Computed values

At the GGA-PBEsol level, triclinic Ni₈Pt₂FeMn₅ (P-1, no. 2) (-1% biaxial strain in the (001) plane) shows a cell volume per atom of 11.6 Å^3/atom. According to r²SCAN, cubic uranium trisilicide (Pm-3m, no. 221) has a cell volume per atom of 16.1 Å^3/atom. Experimentally, USi3 (Pm-3m) has a volume of 16.44 Å³/atom (diffraction). At the GAM level, trigonal Eu₂H₃Cl (P-3m1, no. 164) (+1.6% biaxial strain in the (0001) plane) shows a cell volume per atom of 18.0 Å^3/atom. At the rVV10 level, triclinic C₄H₁₂F₄O₂Te₂Pb₂ (P-1, no. 2) (at 4.5 GPa) shows a cell volume per atom of 10.3 Å^3/atom. At the GGA-PBEsol level, Ag2CuSnTe4 (Aem2) shows a cell volume per atom of 29.9 Å^3/atom. At the rev-vdW-DF2 level, monoclinic arsenic triselenide (C2/m, no. 12) shows a cell volume per atom of 23.8 Å^3/atom. In the lab, it shows a volume of 23.13 Å³/atom (diffraction). At the GGA-PBEsol level, tetragonal BaSiN₂ (I-42d, no. 122) shows a cell volume per atom of 14.2 Å^3/atom. Measurements on BaSiN2 (Cmce) find a volume of 15.09 Å³/atom (150 K, diffraction). According to PET-OMat-S+D3(BJ) (machine-learned potential), orthorhombic chlorogermane (Cmc2₁, no. 36) (+2% biaxial strain in the (001) plane) has a cell volume per atom of 16.3 Å^3/atom. At the r²SCAN level, orthorhombic Pd₇Pt (Cmmm, no. 65) (-1.5% uniaxial strain along [001]) shows a cell volume per atom of 15.0 Å^3/atom. According to MACE-MPA-0 (machine-learned potential), tetragonal Ir₂CoFe₁₃ (P4/mmm, no. 123) has a cell volume per atom of 12.3 Å^3/atom. At the B3LYP level, K2CaPbBr6 (Fm-3m) shows a cell volume per atom of 41.2 Å^3/atom. At the MACE-MPA-0 (machine-learned potential) level, orthorhombic ordered Ag₃OCl₀.₅Br₀.₅ (Cmmm, no. 65) (remark: doubtful) shows a cell volume per atom of 18.7 Å^3/atom. According to r²SCAN, tetragonal HgBaSb₂ (P4/nmm, no. 129) has a cell volume per atom of 32.4 Å^3/atom. According to r2SCAN+D3(BJ), hexagonal Ga₂ZnSiO₆ (P-6m2, no. 187) (at 4 GPa) has a cell volume per atom of 10.0 Å^3/atom. According to r²SCAN, cubic TlLu₃C (Pm-3m, no. 221) has a cell volume per atom of 21.6 Å^3/atom. According to r²SCAN, hexagonal SrHOCl (P6₃mc, no. 186) (+2.25% biaxial strain in the (11-20) plane) has a cell volume per atom of 19.1 Å^3/atom. According to GGA-PBEsol, orthorhombic InFeSi₂ (Cmcm, no. 63) has a cell volume per atom of 14.6 Å^3/atom. According to PET-OMat-S (machine-learned potential), A15 PtCr₃ (+0.75% biaxial strain in the (111) plane) has a cell volume per atom of 13.5 Å^3/atom. When unstrained PtCr3 (Pm-3n) is measured, the volume is 13.03 Å³/atom (diffraction). According to GGA-PBEsol, tetragonal ordered In₀.₇₅Ga₀.₂₅As₀.₇₅Sb₀.₂₅ (P4/mmm, no. 123) has a cell volume per atom of 23.2 Å^3/atom. At the PBEsol+D3(BJ)-ATM level, hexagonal GaCuU (P6₃/mmc, no. 194) shows a cell volume per atom of 16.1 Å^3/atom. At the rev-vdW-DF2 level, trigonal NbHf₂Se₂Te₄ (P3m1, no. 156) (+4.5% biaxial strain in the (0001) plane) shows a cell volume per atom of 28.5 Å^3/atom. According to TM, InPbSb (P63mc) has a cell volume per atom of 30.1 Å^3/atom. At the PET-MAD-S 1.6 (machine-learned potential) level, triclinic ordered Hf₂.₅Zr₀.₅Se₄ (P1, no. 1) (+1% uniaxial strain along [001]) shows a cell volume per atom of 22.1 Å^3/atom. At the r²SCAN level, cubic YCsRb₂F₆ (Fm-3m, no. 225) shows a cell volume per atom of 24.0 Å^3/atom. According to GFN1-xTB (tight binding), tetragonal TaTi₄C₅ (I4/m, no. 87) has a cell volume per atom of 9.3 Å^3/atom. According to SevenNet-l3i5 (machine-learned potential), thortveitite (Sc2Si2O7) (C2/m) has a cell volume per atom of 11.8 Å^3/atom. As measured, it has a volume of 11.47 Å³/atom (diffraction). At the r²SCAN level, monoclinic Lu₅InN₆ (C2/m, no. 12) shows a cell volume per atom of 13.2 Å^3/atom. According to LDA, monoclinic Ga₄N₃P (Cm, no. 8) has a cell volume per atom of 13.4 Å^3/atom. According to GGA-PBEsol, KMgPO4 (P21/c) has a cell volume per atom of 14.8 Å^3/atom. At the GGA-PBEsol level, trigonal ordered In₀.₅Ga₀.₅P (P3m1, no. 156) (-3% biaxial strain in the (0001) plane) shows a cell volume per atom of 21.7 Å^3/atom. According to optB88-vdW, tetragonal magnesium fluoride (-1% biaxial strain in the (001) plane) has a cell volume per atom of 11.1 Å^3/atom. Experiment gives unstrained MgF2 (P42/mnm) a volume of 10.73 Å³/atom (diffraction). According to GGA-PBEsol, monoclinic Sn₃AgAu₃ (Cm, no. 8) (+1% biaxial strain in the (100) plane) has a cell volume per atom of 21.7 Å^3/atom.